Li2NbO6Ta (#148), pressurized to 3 GPa
functional: HSE06@PBE
calculated smallest direct gap: 4.893 eV

As2Ga2InP (#44)
functional: HSE06@PBE
calculated band gap: 1.1 eV

BaSrZr2O6 (Amm2), -0.5% biaxial strain in the (001) plane
functional: PBEsol
lattice constant a: 8.276 Å
lattice constant b: 5.854 Å
lattice constant c: 5.921 Å
density: 5.828 g/cm³
mean distance to the nearest neighbour: 2.206 Å
shortest distance from Zr to its first shell of neighbours: 2.048 Å

fluorite-type cobalt disilicide, biaxially strained by -0.75% in the (111) plane
functional: PBE
volume: 13 Å³ per atom
lab value: unstrained CoSi2 (Fm-3m): volume 12.87 Å³/atom (diffraction)

gray tin (elemental tin), biaxially strained by +1% in the (111) plane
functional: r²SCAN
calculated band gap: 0.0 eV
lab value: unstrained Sn (α, Fd-3m): band gap 0.0 eV (0 K)

1T-WS2 (P-3m1)
functional: LDA
density of states within about 0.2 eV of the Fermi level: 0.402 states/eV per atom
mean Fermi velocity: 4.317 10⁵ m/s
shear modulus (Hill average): 46.77 GPa
Young's modulus (Hill average): 114.0 GPa
Poisson's ratio (Hill average): 0.218
lab value: WS2 (P63/mmc): Young's modulus 302.4 GPa (monolayer)

NbP2Ta (#25), [100] axis strained uniaxially by +1%
functional: PBEsol
density of states within about 0.2 eV of the Fermi level: 0.185 states/eV per atom
energy relative to the unstrained cell: 0.966 meV/atom
uniaxial stress, positive in tension: 2.182 GPa

cubic double perovskite Ba2CaO6Os, biaxially strained by +1.5% in the (111) plane
functional: revPBE
net moment: 0.2 μB per atom